Calculations on calcium gold tin germanide (CaAu$_3$SnGe) (P-6m2, #187) with GGA-PBEsol (remark: without LO-TO splitting) yield a highest zone-center phonon of 176 cm⁻¹.
With LDA, we obtain for Pd$_3$Al intermetallic (Pm-3m, #221) (remark: without LO-TO splitting) a highest zone-center phonon of 247 cm⁻¹.
Calculations on Mg$_3$Pt$_2$Cu intermetallic (Cmmm, #65) with r²SCAN (remark: without LO-TO splitting) yield a highest zone-center phonon of 326 cm⁻¹.
Calculations on NiAs-type BaO (-3% equibiaxial strain in (11-20)) with rigid-ion Morse (force field) (remark: without LO-TO splitting) yield a highest zone-center phonon of 488 cm⁻¹. As measured, unstrained BaO (Fm-3m) has a highest zone-centre phonon of 146 cm⁻¹ (infrared TO mode).
Calculations on InAl2P2As (I-4m2) (on the lattice of GaAl2P2As) with GGA-PBEsol (remark: without LO-TO splitting) yield a highest zone-center phonon of 461 cm⁻¹.
Calculations on Pt3Au2 (P-3m1) (+2% biaxial strain in the (11-20) plane) with EAM (force field) (remark: without LO-TO splitting) yield a highest zone-center phonon of 139 cm⁻¹.
With PET-OMAD-S (machine-learned potential), we obtain for rhodium bismuth sulfide (RhBiS) (P2$_1$3, #198) (remark: without LO-TO splitting) a highest zone-center phonon of 308 cm⁻¹.
With r²SCAN, we obtain for titanium nitride (TiN) (P-62m, #189) (remark: without LO-TO splitting) a highest zone-center phonon of 713 cm⁻¹.